DFT results

LuLaO3 (P3m1, no. 156) was studied in PBE+D3(BJ), where its lowest optical phonon at the zone centre (negative if imaginary) equals 100.8 cm⁻¹. Within GGA-PBE, SrSiN2 (P4/nmm, no. 129) is found to have a density of 4.614 g/cm³, a mean distance to the nearest neighbour of 1.996 Å, a lattice constant a of 3.673 Å, a lattice constant c of 7.667 Å and a mean distance from the Si site to its 5 nearest neighbours of 1.919 Å. Mo3SnS8 (Imm2, no. 44) was studied in PBE+D3(BJ), where its density of states within about 0.4 eV of the Fermi level equals 0.220 states/eV per atom. Within LDA, ZrTi3O8 (P2) (remark: doubtful: it includes the strain energy of another functional's geometry) is found to have an energy of formation of -3.52 eV per atom. hexagonal La2O3 (P-3m1, no. 164) (+3% isotropic strain within the (0001) plane) was studied in PW91, where its volume equals 17.1 Å³ per atom. Experiment gives unstrained La2O3 (Ia-3) a volume of 18.62 Å³/atom (diffraction). Within PET-OMat-S (machine-learned potential), CrMo2NbN4 (P2/m, no. 10) (+1.5% uniaxial deformation along [100]) is found to have an energy relative to the unstrained cell of 2.468 meV/atom and a uniaxial stress, positive in tension of 5.247 GPa. wurtzite AlAs was studied in GFN1-xTB (tight binding), where its volume equals 21.7 Å³ per atom. Experimentally, AlAs (F-43m) has a volume of 22.67 Å³/atom (diffraction). Within optB88-vdW, Ti2CS2 (I4/mmm, no. 139) (+1% isotropic strain within the (001) plane) is found to have an energy relative to the unstrained cell of 3.654 meV/atom and a mean in-plane stress, positive in tension of 3.137 GPa. Within GGA-PBEsol, In2Al3N5 (R3m) (+1% biaxial strain in the (0001) plane) is found to have a volume of 12.6 Å³ per atom. Within r²SCAN, a 2D sheet of Pd2TeSeS2 is found to have a calculated smallest direct gap of 1.700 eV. rutile HfO2 (P42/mnm, no. 136) was studied in HSE06@PBE, where its calculated band gap equals 5.84 eV. Experimentally, HfO2 (monoclinic, P21/c) has a band gap of 5.8 eV. NbVO4 (Cmmm, no. 65) (-0.5% isotropic strain within the (100) plane) was studied in GGA-PBEsol, where its density of states within about 0.2 eV of the Fermi level equals 0.545 states/eV per atom, its spin polarisation near the Fermi level equals 83.59 % and its largest spin moment on one atom equals 1.771 μB. LuPO4 (P6222, no. 180) (at the lattice parameters of CePO4) was studied in GGA-PBEsol, where its mean distance to the nearest neighbour equals 1.704 Å and its mean distance from the Lu site to its 8 nearest neighbours equals 2.465 Å. Within PBE+U, AlFeEu2F9 (P21, no. 4) is found to have a lattice constant a of 5.714 Å, a lattice constant b of 7.488 Å, a lattice constant c of 8.637 Å and a β of the conventional cell of 92.40 °. Within GGA-PBE, Rb2FBr (P4/mbm) (at 4 GPa) (remark: without LO-TO splitting) is found to have a top optical phonon of 241 cm⁻¹. ZrSe2 (Fm-3m, no. 225) was studied in GGA-PBE (remark: without LO-TO splitting), where its top optical phonon equals 150 cm⁻¹. Within GGA-PBEsol, CrAgS2 (C2/m, no. 12) (-1.2% isotropic strain within the (001) plane) is found to have a lattice constant a of 14.59 Å, a lattice constant b of 3.393 Å, a lattice constant c of 5.790 Å, a density of 5.221 g/cm³, a mean distance to the nearest neighbour of 2.330 Å and a shortest distance from S to its first shell of neighbours of 2.327 Å. Within GGA-PBEsol, Sr2PbTiO6 (P4/mmm) is found to have a volume of 13.4 Å³ per atom. Within GGA-PBE, Ti5C2N3 (R-3m, no. 166) (+2% (0001) biaxial strain, out-of-plane dimension fixed) is found to have a density of states within about 0.2 eV of the Fermi level of 0.307 states/eV per atom. Ru3Co (Imm2) (-3% uniaxial strain along [010]) was studied in PBE+rVV10L, where its net moment equals 0.17 μB per atom. Within EAM (force field), Fe2Pt3Ni3 (Cmmm) is found to have a bulk modulus of 193 GPa. A 2D sheet of NaLuAsCl was studied in GGA-PBEsol, where its mean in-plane Young's modulus of the sheet equals 47.80 N/m. Within GGA-PBEsol, a 2D sheet of AlCrBr6 is found to have a largest spin moment on one atom of 2.725 μB. Ti2LaKO6 (P4/mmm, no. 123) (+2.4% isotropic strain within the (001) plane) was studied in GGA-PBEsol, where its mean electronic relative permittivity equals 6.523 and its long-wavelength refractive index (mean over directions) equals 2.554. rocksalt LiBr (at p = 15 GPa) was studied in GW (G₀W₀@PBE), where its calculated smallest direct gap equals 8.271 eV. As measured, LiBr (rock salt, Fm-3m) at ambient pressure has a band gap of 7.6 eV (mostly low-temperature values). Within r2SCAN+D3(BJ)-ATM, cubic diamond (C) is found to have a static permittivity of 5.8. In experiments on it, the static permittivity is 5.58 (diamond, 300 K, 0-3 kHz). Within GW (G₀W₀@PBE), tetragonal rutile SnO2 is found to have a calculated band gap of 2.47 eV. As measured, SnO2 (P42/mnm) has a band gap of 3.8 eV (rutile, powder, UV-vis-NIR diffuse reflectance). TiZr2Nb2N5 (R-3m, no. 166) (at the lattice parameters of Hf2Zr2TiN5) was studied in WC (remark: doubtful: the k-mesh, or the interpolation on it, may be too coarse), where its density of states within about 0.2 eV of the Fermi level equals 0.384 states/eV per atom. Zn2RhLi (Fm-3m, no. 225) was studied in WC, where its density of states within about 0.2 eV of the Fermi level equals 0.314 states/eV per atom and its mean Fermi velocity equals 8.618 10⁵ m/s. brookite TiO2 was studied in GGA-PBE, where its lattice constant a equals 5.168 Å, its lattice constant b equals 9.260 Å, its lattice constant c equals 5.505 Å, its density equals 4.027 g/cm³, its mean distance to the nearest neighbour equals 1.883 Å and its shortest distance from Ti to its first shell of neighbours equals 1.860 Å. As measured, it has a = 9.19 Å (oP24, on the paper's own axes) and a density of 4.14 g/cm³ (brookite, specific gravity of mineral). RhCoAs (P-62m, no. 189) (at p = 2 GPa) was studied in MACE-MPA-0 (machine-learned potential), where its volume equals 13.8 Å³ per atom. In the lab, RhCoAs (Pnma) at ambient pressure shows a volume of 12.99 Å³/atom (diffraction). Sn2GeSi (P3m1, no. 156) (at p = 1.5 GPa) was studied in GFN1-xTB (tight binding), where its volume equals 27.4 Å³ per atom.